Benchmark for C14H8N2O8 (P-1)

Volume. Calculations give 9.68 Å³/atom with r²SCAN+rVV10. In the lab it is 10.32 Å³/atom (296 K, diffraction).